mozartite CaMnSiO4(OH): theory against experiment

Density
- calculated, r²SCAN+U: 3.67 g/cm³
- expt.: 3.64 g/cm³ (mozartite)
- expt.: 3.63 g/cm³ (mozartite, measured specific gravity)

Volume
- calculated, r²SCAN+U: 10.26 Å³/atom
- expt.: 10.21 Å³/atom (300 K, diffraction)
- expt.: 10.16 Å³/atom (100 K, diffraction)